Calculated properties

Within DFT (PBEsol), Pd₂Au₃Cu₂Si₃ (P2/m) (-1.6% [010] uniaxial strain) is found to have a unit cell dimension a of 5.893 Å, a lattice parameter b of 2.792 Å, a lattice parameter c of 9.507 Å, a crystal density of 11.13 g/cm³, a ⟨d_NN⟩ of 2.461 Å and a minimum first-shell coordination distance d_min of Cu of 2.374 Å.

Within B3LYP, Al3As2Sb (Imm2) (+1.12% shear strain between [100] and [001]) is found to have a calculated lowest direct band-gap energy E_dir of 2.553 eV.

WC-type molybdenum mononitride was studied in DFT (PBEsol), where its density of states N(E) averaged over approximately E_F ± 0.2 eV equals 0.529 states/eV per atom, its mean magnitude of the group velocity on the Fermi surface equals 6.440 10⁵ m/s and its relative energy vs. the P63mc polymorph equals 100.8 meV atom⁻¹.

PtHg₂ (P4/mmm) was studied in MS2, where its average volume per atom equals 21.8 A^3/atom. Measurements on it find a volume of 21.33 Å³/atom (diffraction).

ε-dititanium nitride (P4₂/mnm) was studied in DFT (PBEsol), where its density of states N(E) averaged over approximately E_F ± 0.2 eV equals 0.501 states/eV per atom.

PtNi7Si8 (Cm) (+1.5% uniaxial strain along [010]) was studied in GFN1-xTB (tight binding) (remark: doubtful: it relaxed to a cell whose proportions differ from the given one's by over 8%), where its average volume per atom equals 14.3 A^3/atom.

Within DFT (PBE), corundum-type indium oxide (R3̄c) (biaxially strained by -1% in the (101̄0) plane) is found to have an average volume per atom of 13.1 A^3/atom. As measured, unstrained In2O3 (R-3c) has a volume of 12.61 Å³/atom (diffraction).

Within WC, MoWO₅ (I4mm) is found to have a density of states N(E) averaged over approximately E_F ± 0.2 eV of 0.389 states/eV per atom.